Calculated properties

| crystal | symmetry | lab value | functional | average volume per atom [Å³/atom] |
|---|---|---|---|---|
| InV3O9 | C2/c | - | r²SCAN+U | 16.7 |
| Ca10(PO4)6Se | P-3 | volume = 13.04 Å³/atom (diffraction) | DFT (r2SCAN) | 13.0 |